Computed values

KAg (#166) / r2SCAN+rVV10 / volume 40.7 A^3/atom
MgZn2As2 (P-3m1) / HSE06+D3 / volume 18.2 A^3/atom
YPtIn5 (#123) / r²SCAN / volume 23.3 A^3/atom
Mg2Ag6In (#139) / r²SCAN / volume 18.1 A^3/atom
SrNi2Ge (P63/mmc) / r²SCAN / volume 19.0 A^3/atom
Li3La3In8 (#71) / r2SCAN+rVV10 / volume 25.0 A^3/atom
GdFe4Al8 (#139) / r²SCAN / volume 14.7 A^3/atom
Li2Sn2S3 (#12) / r2SCAN+rVV10 / volume 24.4 A^3/atom
Zr12Zn12F (#216), spin-unpolarized / r²SCAN / volume 17.5 A^3/atom
CaSn2F6 (#14) / r2SCAN+rVV10 / volume 16.2 A^3/atom [measured: CaSn2F6 (P-1): volume 16.73 Å³/atom (diffraction)]
CaPtCd (#62) / r2SCAN+rVV10 / volume 21.7 A^3/atom
ZrTiIr (P4/nmm) / r²SCAN / volume 17.3 A^3/atom